Simulation summary

compound  space group  system  functional  remark  result  measured
Lu5Sb3S  P6_3/mcm  -  SCAN+rVV10  -  theoretical band gap 0.00 eV  -
L10 PtCo  P4/mmm  +3% isotropic strain within the (001) plane  PBEsol  -  net magnetic moment μ 1.15 Bohr magnetons per atom  unstrained PtCo (P4/mmm): net moment 1.2 μB/atom
ZnPd2Fe  I4/mmm  +−+− spin arrangement  PBEsol  -  mean distance to the closest neighbouring atom 2.635 Å  -
In2Ir  Fddd  +3% isotropic strain within the (001) plane  r2SCAN  -  a 5.520 Å; b 10.19 Å; unit-cell edge length c 17.65 Å; density 11.29 g/cc; mean distance to the closest neighbouring atom 2.762 Å; shortest In nearest-neighbour distance 2.711 Å  -
Pt5Cr  P4/mmm  (001) in-plane biaxial strain of +1%, no out-of-plane cell relaxation  LDA  doubtful  largest on-site spin moment 0.004 μB  -
Nb3Co3GeSi2  P-6  -  PBEsol  -  average volume per atom 13.3 A^3/atom  -
PbCdAu2S3Te  Cm  lattice fixed to that of Ag2CdPbS3Te  PBEsol  -  Poisson's ratio (Hill) 0.400; longitudinal acoustic velocity (polycrystalline average) 2.206 km/s; polycrystalline transverse sound velocity 0.900 km/s; elastic-constant Debye temperature T_D 101.8 K  -
Mg4Pb2SSe5  P3m1  -  B3PW91  -  theoretical minimum vertical band gap 2.420 eV  -
ScHfN  P-6m2  -  r2SCAN  -  density 8.518 g/cc; mean distance to the closest neighbouring atom 2.369 Å; a 3.162 Å; unit-cell edge length c 10.69 Å; average distance from the Hf site to its first coordination shell 2.919 Å  -
PbCoRuO6  P312  -  r2SCAN-L  doubtful: it includes the strain energy of another functional's geometry  formation energy from the elements -1.16 eV per atom  -
AlPb2Mn5  I4/mmm  -  PBEsol+DMFT  -  largest screened d-shell local moment in the paramagnetic phase 3.051 μB; largest instantaneous d-shell magnetic moment 3.334 μB  -
Zn3P2O8  P-1  uniaxially strained by -0.75% along [010]  PBEsol  -  theoretical minimum vertical band gap 3.515 eV  -